DFT results

rigid-ion Morse (force field) run on ZnSiO3 (space group Pnc2) finished: volume = 8.9 Å³ per atom [observed: ZnSiO3 (C2/c): volume = 11.05 Å³/atom (diffraction)]
r²SCAN run on MgYZn4 (space group P6/mmm), neutral Y vacancy, 36-atom cell finished: average DOS within approximately ±0.4 eV of the Fermi level = 0.436 states/eV per atom
MS-PBEl run on FeSeO3F (space group P2_1/c, No. 14) (remark: not the ground state) finished: theoretical largest energy gap near the Fermi level = 1.423 eV, theoretical electronic gap between occupied and empty levels = 1.423 eV
rVV10 run on MgB2F8 (space group C2/m, No. 12), 2D slab, 1 monolayer finished: energy of cleavage = 0.27 J m⁻²
rMS-RPBEl run on YPd2Si (space group Pnma), (100) surface, 10.9 Å film finished: average DOS within approximately ±0.2 eV of the Fermi level = 0.565 states/eV per atom
r2SCAN+rVV10 run on Cu4Co3 (space group R3m, No. 160) finished: average DOS within approximately ±0.2 eV of the Fermi level = 0.498 states/eV per atom, electron spin polarization in an energy window around EF = -45.76 %, maximum local spin moment = 1.924 μB
DFT-LDA run on Ca3SeC3(11-20) slab (space group P-6m2, No. 187), 8.1 Å thick film (remark: doubtful: it includes the strain energy of another functional's geometry) finished: surface energy per unit area = 0.87 J m⁻²
HSE12 run on MoTa5(100) slab (space group C2/m, No. 12), 14.7 Å thick film finished: workfunction = 3.74 eV
GGA-PBEsol run on IrBa3O6 (space group C2/m, No. 12) (remark: not the ground state) finished: min. optical phonon freq. at Γ (imag. as negative) = 68.09 cm-1
r2SCAN+D3(BJ) run on CdMg2Te3 (space group Cc, No. 9), point defect Bi_Te (site 1 of 3), 1 out of 18 (remark: doubtful: it includes the strain energy of another functional's geometry) finished: substitutional energy = 2.56 eV
GGA-PBEsol run on V4O2HF7 (space group P1, No. 1) finished: polycrystalline shear wave velocity = 3.251 km s⁻¹, Debye characteristic temperature from elastic data = 479.4 K
r²SCAN run on Pt2IrRuLa8 (space group P2/m, No. 10), point defect Va_La^{0} (next to 1 Ir and 2 Pt), 24 atoms per supercell finished: average displacement of first-nearest-neighbor atoms away from the defect site = 0.025 Å, maximum host-atom displacement = 0.213 Å
r2SCAN+rVV10 run on Cu5AgNi2(110) slab (space group Pmm2, No. 25), 8.3 Å thick film finished: average DOS within approximately ±0.2 eV of the Fermi level = 0.542 states/eV per atom
DFT-LDA run on MgSeO4 (space group I-4) finished: E_f = -1.60 eV/atom [observed: MgSeO4 (phase not stated): formation enthalpy = -968.51 kJ/mol (298 K)]
GGA-PBEsol run on BaCa2Zn2Ga2 (space group R-3m), neutral O interstitial, 28-atom cell, from the pure elements finished: formation energy = -4.83 eV
GGA-PBEsol run on reidite (zirconium silicate), point defect K_Zr, 1 out of 4 finished: substitutional energy = 12.57 eV
r²SCAN run on Ti6C5 (space group C2/m) finished: average DOS within approximately ±0.4 eV of the Fermi level = 0.281 states/eV per atom
mBEEF run on Zr2Ti2NbN5 (space group R3m), neutral Nb-on-Zr antisite (site 1 of 2), 40-atom cell, from the pure elements (remark: doubtful: it includes the strain energy of another functional's geometry) finished: formation energy = 1.33 eV
HSE run on Ti2GeO6(001) slab (space group C2/c, No. 15), 10.1 Å thick film finished: valence band maximum below the vacuum level = 8.62 eV
r2SCAN+rVV10 run on CdAgLaP2 (space group P3m1, No. 156) finished: theoretical largest energy gap near the Fermi level = 0.928 eV, theoretical electronic gap between occupied and empty levels = 0.928 eV
GGA-PBEsol run on Al2Ta3ZrC2(11-20) slab (space group P3m1, No. 156), 4.7 Å thick film finished: average DOS within approximately ±0.2 eV of the Fermi level = 0.671 states/eV per atom
PET-OMat-S (machine-learned potential) run on Al3IrHf3Si2(10-10) slab (space group P-62m, No. 189), 17.0 Å thick film finished: surface energy per unit area = 1.56 J m⁻²
GGA-PBEsol run on Mo7Ni (space group Im-3m), Pt substituting for Ni, 1 in 4 finished: average DOS within approximately ±0.4 eV of the Fermi level = 0.921 states/eV per atom
r²SCAN run on CoRhScSi2 (space group I-4m2, No. 119), point defect Rh_Co^{0}, 25 atoms per supercell finished: average displacement of first-nearest-neighbor atoms away from the defect site = 0.063 Å, maximum host-atom displacement = 0.070 Å